{"formula": "BN", "sg": "F-43m", "case": "-3% uniaxial strain along [110]", "lab value": "unstrained BN (F-43m): highest zone-centre phonon 1054 cm⁻¹", "xc": "PBEsol", "remark": "without LO-TO splitting", "highest phonon wavenumber at q = 0 (without LO–TO splitting) [cm⁻¹]": 1117}